At the HSE06@PBE level, the (11-20) surface of AlBNP (space group P3m1) (7.9 Å film) shows an electron affinity (EA) of 3.2 eV.
According to HSE06@PBE, a (010)-oriented Al$_{4}$AsP$_{2}$Sb surface (space group Cm) (film 4.1 angstroms in thickness) has an electron affinity (EA) of 3.4 eV.
At the WC level, a (110)-oriented Pb$_{2}$SSe surface (space group P4/mmm) (film 12.2 angstroms in thickness) shows an electron affinity (EA) of 3.5 eV.
In experiments on the (10-10) surface of GaN (P63mc), the electron affinity is 4.06 eV ((10-10) face, scanning tunnelling spectroscopy in vacuum). According to HSE06@PBE, a (10$\bar{1}$0)-oriented wurtzite GaN surface (film 5.5 angstroms in thickness) has an electron affinity (EA) of 3.5 eV.